DFT results

We ran HSE06 on BaBiK (Pnma) and found that its calculated least direct gap is 0.89 eV. When GaLiO4Zn2 (Cmcm) is calculated with r2SCAN, the calculated least direct gap is 2.47 eV. When alpha-lead fluoride (Pnma) is calculated with HSE06, the calculated least direct gap is 5.39 eV. In experiments on PbF2 (CaF2 type, Fm-3m), the band gap is 5.0 eV (approximate). When GeMn2Te3 (P63/mmc) is calculated with HSE06, the calculated least direct gap is 1.49 eV. We ran HSE06 on Br9Cs3N2 (Imm2) and found that its calculated least direct gap is 1.99 eV. When Cu3AsSe3 (R-3) is calculated with r2SCANh, the calculated least direct gap is 1.24 eV and the density is 5.84 g/cm³. As measured, Cu3AsSe3 (mgriite) has a density of 4.93 g/cm³. When KS3Ta (Cmc21) is calculated with HSE06, the calculated least direct gap is 0.97 eV. We ran HSE06 on CsCuS (Cmcm) and found that its calculated least direct gap is 2.62 eV. We ran HSE06 on carbon dioxide (CO2) (Cmce) and found that its calculated least direct gap is 9.05 eV. We ran r2SCANh on Ba2O9Sr2Ta2 (P-3m1) and found that its calculated least direct gap is 4.92 eV, its calculated band gap with spin-orbit coupling is 4.76 eV, its density is 6.94 g/cm³ and its energy above competing phases is 21 meV/atom. We ran HSE06 on sphalerite-type cadmium telluride and found that its calculated least direct gap is 1.57 eV. Experimentally, CdTe (F-43m) has a band gap of 1.5 eV (zinc blende). When cesium chromium trichloride (CsCrCl3) (C2/c) is calculated with PBE, the calculated least direct gap is 0.80 eV. When AuRb2Sb (Cmcm) is calculated with PBE, the calculated least direct gap is 1.13 eV. When LiO4ScTi (C2) is calculated with r2SCANh, the calculated least direct gap is 4.78 eV and the density is 3.60 g/cm³. We ran HSE06 on tetragonal lanthanum oxychloride and found that its calculated least direct gap is 5.61 eV. When AuCsO (Pnma) is calculated with HSE06, the calculated least direct gap is 2.50 eV. When KTl2GaF6 (C2/m) is calculated with HSE06, the calculated least direct gap is 5.55 eV. We ran HSE06 on hexagonal LiBH4 (P63mc) and found that its calculated least direct gap is 8.50 eV. When ferroelectric orthorhombic zirconia is calculated with HSE06, the calculated least direct gap is 5.70 eV, the density is 6.04 g/cm³ and the energy above competing phases is 22 meV/atom. Experiment gives ZrO2 (baddeleyite, P21/c) a density of 5.7 g/cm³ (specific gravity). Experiment gives ZrO2 (monoclinic, P21/c) a smallest direct gap of 5.3 eV (electron energy loss spectroscopy). When cubic bismuth trifluoride is calculated with HSE06, the calculated least direct gap is 5.95 eV. When RbPdAuCl4 (P-1) is calculated with r2SCAN, the calculated least direct gap is 1.45 eV. When Cl3Cs5Pt (P-62m) is calculated with HSEsol, the calculated least direct gap is 2.52 eV, the density is 4.27 g/cm³ and the energy above competing phases is 141 meV/atom. When Cl2STe7 (P1) is calculated with HSE06, the calculated least direct gap is 1.64 eV. When Cl6NbS2Ta (P-1) is calculated with HSE06, the calculated least direct gap is 2.59 eV.